Within r²SCAN+rVV10, B1 NaH is found to have a magnetization M of 0.0 μB/atom.
orthorhombic hafnium zinc nitride Hf4ZnN2 [Cmcm] was studied in r²SCAN, where its magnetization M equals 0.0 μB/atom.
Within r²SCAN, tetragonal Sc9Pt10 intermetallic [P4/m] is found to have a magnetization M of 0.0 μB/atom.
rhombohedral ordered Ga0.75Al1.25O3 [R3c] was studied in r²SCAN, where its magnetization M equals 0.0 μB/atom.
Within r²SCAN, Laves phase Cu3Mg2Si is found to have a magnetization M of 0.0 μB/atom.
rhombohedral ordered Ge0.25Si0.75 [R-3m] was studied in HSE06, where its magnetization M equals 0.0 μB/atom.
Within r²SCAN, orthorhombic Mg3BeGa5 intermetallic [Pnma] is found to have a magnetization M of 0.0 μB/atom.
hexagonal rubidium sodium holmium oxide RbNaHo2O4 [P-6m2] was studied in r²SCAN (remark: 4f moments left out), where its magnetization M equals 0.0 μB/atom.
Within r²SCAN+rVV10, monoclinic Bi3SbTe6 [P21/m] is found to have a magnetization M of 0.0 μB/atom.
Within HSE06, Ca7Mn16BeAs16 [Cm] is found to have a magnetization M of 0.0 μB/atom.
rhombohedral thallium tungsten oxide Tl3W2O8 [R-3m] was studied in r²SCAN, where its magnetization M equals 0.0 μB/atom.
Within r²SCAN, rhombohedral Zr2CuN2S2 [R3m] is found to have a magnetization M of 0.0 μB/atom.
Within r²SCAN, Li4BeO3 [Cccm] is found to have a magnetization M of 0.0 μB/atom.
rhombohedral LuHfCuAl3 intermetallic [R3m] was studied in r²SCAN, where its magnetization M equals 0.1 μB/atom.
Within r²SCAN+U, monoclinic FeMn2SbO6 [P21/c] is found to have a magnetization M of 0.0 μB/atom. Measurements on FeMn2SbO6 (ilmenite-type, Fe/Sb disordered, R-3) find a saturation moment per atom of 0.435 μB (ceramic, 10 K, SQUID magnetometry).
Within HSE06+D3, rhombohedral Pb2Sb3O9Br [R-3] is found to have a magnetization M of 0.0 μB/atom.
Within r²SCAN+D4, monoclinic VIO5 [P21] is found to have a magnetization M of 0.0 μB/atom.
Within r²SCAN+D4, monoclinic LiZnSiO4H [P21] is found to have a magnetization M of 0.0 μB/atom.
Within HSEsol, cubic lithium protactinium oxide LiPa3O8 [Pm-3m] is found to have a magnetization M of 0.0 μB/atom.
monoclinic RuHg7Mg8Se8S7Cl [Cm] was studied in r²SCAN+rVV10, where its magnetization M equals 0.0 μB/atom.
SiPCl [R3m] was studied in r²SCAN+rVV10, where its magnetization M equals 0.0 μB/atom.
Within revTPSS, tetragonal tantalum molybdenum nitride TaMoN [P4/nmm] is found to have a magnetization M of 0.0 μB/atom.
monoclinic FeRhPt4 intermetallic [P2/m] was studied in r²SCAN, where its magnetization M equals 0.0 μB/atom.
monoclinic Hf3TiO18As4 [Cm] was studied in r²SCAN, where its magnetization M equals 0.0 μB/atom.
Within r²SCAN+rVV10, orthorhombic aluminum antimonide AlSb [Pbam] is found to have a magnetization M of 0.0 μB/atom.
tetragonal FePd intermetallic [P4/mmm] was studied in r²SCAN, where its magnetization M equals 1.6 μB/atom. When FePd (disordered fcc, Fm-3m) is measured, the saturation moment per atom is 1.5 μB (298 K, atomically disordered).
Within r²SCAN+rVV10, Cs2Ni3In5 [R-3m] is found to have a magnetization M of 0.0 μB/atom.
Within r²SCAN, Zr4SiCN4 [P63mc] is found to have a magnetization M of 0.0 μB/atom.
Within r²SCAN, orthorhombic yttrium mercury indium sulfide YHgInS4 [Imma] is found to have a magnetization M of 0.0 μB/atom.
Within r²SCAN, tetragonal yttrium hafnium nitride YHf2N4 [I-42d] is found to have a magnetization M of 0.0 μB/atom.
tetragonal SnAg3Ge4P6 [I-42m] was studied in r²SCAN, where its magnetization M equals 0.0 μB/atom.
MgWN2 [R3m] was studied in r²SCAN+rVV10, where its magnetization M equals 0.0 μB/atom.